Computed values

According to DFT-LDA, layered hexagonal (held flat) Zn0.67Mg0.33O with uncompensated vacancies on 6.25% of the O sites (no applied stress, one SQS realization with cell contents Zn₃₂Mg₁₆O₄₅) (remark: not checked against measurements) has a lattice parameter a of 3.365 Å and a c-axis lattice parameter of 4.318 Å.
At the DFT (PBEsol) level, rutile TiO₂ with 1 Ti replaced by La and 1 interstitial hydrogen in a supercell of 8 formula units (lowest-energy configuration found, relaxed to zero stress, space group P1, parent rutile axes with a ≤ b) (remark: not checked against measurements; the rutile cell is partly reconstructed) shows a lattice parameter a of 4.938 Å, a b of 5.009 Å, a c-axis lattice constant of 2.965 Å, a volume per f.u. of 36.13 Å^3 and a maximum lattice angle deviation from 90° of 9.8 °.
At the DFT (PBEsol) level, Be/Zr co-substituted wurtzite AlN with cation-site fractions of 8.33% Be and 8.33% Zr (no applied stress, one SQS realization with cell contents Al₄₀Be₄Zr₄N₄₈) (remark: not checked against measurements) shows a lattice parameter a of 3.143 Å and a c-axis lattice parameter of 4.952 Å.
Experimentally, Cd3Y (Fm-3m) has a = 7.412 Å (diffraction). At the RPBE level, cubic Cd₃Y (Fm-3m) shows a lattice parameter a of 7.300 Å.
At the r2SCAN meta-GGA level, wurtzite Al0.67Sc0.33N with Si on 8.33% of the cation sites and C on 8.33% of the anion sites (stress-free, one quasi-random Al28Sc16Si4C4N44 cell) (remark: not checked against measurements) shows a lattice parameter a of 3.270 Å and a c-axis lattice parameter of 4.974 Å.
At the DFT-LDA level, AlN, layered hexagonal, buckling suppressed by constraint, cation-site dopants B (12.5%) and Y (12.5%) (no applied stress, one SQS realization with cell contents Al₃₆B₆Y₆N₄₈) (remark: not checked against measurements) shows a lattice parameter a of 3.374 Å and a c-axis lattice parameter of 4.144 Å.
At the r2SCAN+rVV10 level, Ruddlesden-Popper-type Sr₅Ti₄O₁₃ ((001) film at -1% biaxial strain, space group Ccce, the ideal Ruddlesden-Popper cell's axes a ≤ b) (remark: not checked against measurements) shows a lattice parameter a of 3.854 Å, a b of 3.854 Å, a c-axis lattice constant of 36.150 Å, a volume per f.u. of 268.45 Å^3 and an average bond angle at the anions bridging octahedra of 174.9 °.
At the DFT (PBEsol) level, layered hexagonal (held flat) AlN with B on 16.7% of the cation sites, with the dopants confined to every second basal plane (stress-free, Al40B8N48 cell) (remark: not checked against measurements) shows a lattice parameter a of 3.214 Å and a c-axis lattice parameter of 4.219 Å.
According to r2SCAN meta-GGA, Mg/W co-substituted wurtzite AlN with cation-site fractions of 12.5% Mg and 4.17% W (no applied stress, one SQS realization with cell contents Al₄₀Mg₆W₂N₄₈) (remark: not checked against measurements) has a lattice parameter a of 3.161 Å and a c-axis lattice parameter of 5.003 Å.
At the r2SCAN meta-GGA level, orthorhombic B₂NbNi (Pnma) (b is the shortest and c the longest lattice vector) shows a lattice parameter a of 5.997 Å, a b of 3.125 Å and a c-axis lattice parameter of 8.158 Å.
At the DFT-LDA level, La,Ta-codoped polar orthorhombic ZrO₂ (Pca2₁) with 6.25% La and 6.25% Ta on the cation sites ((001) film, 0% epitaxial strain, one Zr₂₈La₂Ta₂O₆₄ SQS supercell) (remark: not checked against measurements) shows a lattice parameter a of 5.230 Å, a lattice parameter b of 5.052 Å and a c-axis lattice parameter of 5.065 Å.
At the HSE06 hybrid DFT level, wurtzite AlN doped with 33.3% Yb on the cation sites (no applied stress, one SQS realization with cell contents Al₃₂Yb₁₆N₄₈) (remark: not checked against measurements) shows a lattice parameter a of 3.330 Å and a c-axis lattice parameter of 5.127 Å.